First-principles data

When Ti$_{3}$SnS$_{8}$ (P-3m1, trigonal) is calculated with PBE+rVV10L, the DOS within ~0.4 eV of E$_{F}$ is 0.208 states/eV per atom.
When a V$_\text{Si}^{0}$ center (site 1 of 6) in TaMoPt$_{4}$Si$_{6}$ (Pm, monoclinic) (supercell of 24 atoms) is calculated with GGA-PBE, the DOS within ~0.4 eV of E$_{F}$ is 0.369 states/eV per atom.
Experiment gives MnBi (P63/mmc) an ordered moment of 3.9 μB (for Mn, at 5 K, by neutron diffraction, on a single crystal). We ran WC on MnBi (P6$_{3}$/mmc, hexagonal) and found that its DOS within ~0.4 eV of E$_{F}$ is 0.706 states/eV per atom, its DOS spin polarization near E$_{F}$ is -19.34 % and its maximum spin magnetic moment on a single atom is 3.107 Bohr magnetons.
When Zr$_{5}$SiSb$_{3}$ (P6$_{3}$/mcm, hexagonal) is calculated with LDA, the DOS within ~0.4 eV of E$_{F}$ is 0.454 states/eV per atom.
We ran GGA-PBEsol on a V$_\text{In}^{0}$ center (site 1 of 3) in In$_{3}$GaAs$_{2}$Sb$_{2}$ (Pm, monoclinic) (supercell of 32 atoms) and found that its DOS within ~0.4 eV of E$_{F}$ is 0.227 states/eV per atom.
We ran GGA-PBEsol on a Pt$_\text{Cu}$ center (site 1 of 2) in famatinite Cu$_{3}$SbS$_{4}$ (1 out of 12) and found that its DOS within ~0.4 eV of E$_{F}$ is 0.411 states/eV per atom.
When NbB$_{2}$ (Cmmm, orthorhombic) is calculated with WC, the DOS within ~0.4 eV of E$_{F}$ is 0.322 states/eV per atom.
When a V$_\text{Mg}^{0}$ center in MgRuN$_{2}$ (R3m, rhombohedral) (supercell of 28 atoms) is calculated with r²SCAN, the DOS within ~0.4 eV of E$_{F}$ is 0.489 states/eV per atom.
We ran optB88-vdW on BaSi$_{2}$ (I4$_{1}$/amd, tetragonal) and found that its DOS within ~0.4 eV of E$_{F}$ is 0.320 states/eV per atom.
We ran GGA-PBEsol on a Ti$_\text{Cr}$ center in Cr (Im-3m, cubic) (doped with 3.12% titanium) and found that its DOS within ~0.4 eV of E$_{F}$ is 0.683 states/eV per atom.
We ran PBE+D3(BJ) on a Br$_\text{S}$ center in TiMoS$_{2}$Se$_{2}$ (P-6m2, hexagonal) (1 out of 8) and found that its DOS within ~0.4 eV of E$_{F}$ is 0.419 states/eV per atom.
When ZrCuSiAs (P4/nmm, tetragonal) is calculated with GGA-PBEsol, the DOS within ~0.4 eV of E$_{F}$ is 0.192 states/eV per atom.
When a B$_\text{C}$ center (site 1 of 4) in Nb$_{2}$CN (Pm, monoclinic) (doped with 12.5% boron) is calculated with GGA-PBEsol, the DOS within ~0.4 eV of E$_{F}$ is 0.379 states/eV per atom.
When Ni3Al4 (R-3m) is calculated with GGA-PBEsol, the DOS within ~0.4 eV of E$_{F}$ is 0.588 states/eV per atom.
Experimentally, Fe (Im-3m) has an ordered moment of 2.18 μB (for Fe, net of 3d and 4s parts, neutron diffraction). When bcc Fe is calculated with revPBE, the DOS within ~0.4 eV of E$_{F}$ is 0.908 states/eV per atom, the DOS spin polarization near E$_{F}$ is 28.93 % and the maximum spin magnetic moment on a single atom is 2.202 Bohr magnetons.
We ran r²SCAN on a Ge$_\text{i}^{0}$ center in ordered Sn$_{0.5}$Ge$_{0.5}$ (P-3m1, trigonal) (supercell of 36 atoms) and found that its DOS within ~0.4 eV of E$_{F}$ is 0.430 states/eV per atom.
When a Zn$_\text{Al}$ center (site 2 of 3) in Hf$_{8}$Al$_{3}$Ge (P422, tetragonal) (1 out of 6) is calculated with revPBE, the DOS within ~0.4 eV of E$_{F}$ is 0.869 states/eV per atom.
We ran PW91+U on VNbC$_{2}$ (R-3m, rhombohedral) and found that its DOS within ~0.4 eV of E$_{F}$ is 0.457 states/eV per atom.
When an Al$_\text{Cd}$ center in Nb$_{2}$Cd$_{3}$P$_{4}$ (P-43m, cubic) (1 out of 12) is calculated with r²SCAN, the DOS within ~0.4 eV of E$_{F}$ is 0.545 states/eV per atom.
When TiTaGe$_{2}$Si$_{2}$ (F222, orthorhombic) is calculated with GGA-PBEsol, the DOS within ~0.4 eV of E$_{F}$ is 0.291 states/eV per atom.
We ran GGA-PBE on a Ba$_\text{La}$ center in tetragonal LaC$_{2}$ (I4/mmm, tetragonal) (1 out of 8) and found that its DOS within ~0.4 eV of E$_{F}$ is 0.311 states/eV per atom.
When a Hf$_\text{Ti}$ center in TiNbSi$_{4}$ (C2, monoclinic) (1 out of 5) is calculated with GGA-PBE, the DOS within ~0.4 eV of E$_{F}$ is 0.397 states/eV per atom.
When a V$_\text{Sr}^{0}$ center in Sr$_{2}$TiNbO$_{6}$ (Fm-3m, cubic) (supercell of 30 atoms) is calculated with optB88-vdW, the DOS within ~0.4 eV of E$_{F}$ is 0.130 states/eV per atom.
We ran GFN1-xTB (tight binding) on a V$_\text{S}^{0}$ center (next to 3 Nb) in MoNbS$_{4}$ (P-6m2, hexagonal) (supercell of 24 atoms) and found that its DOS within ~0.4 eV of E$_{F}$ is 0.437 states/eV per atom.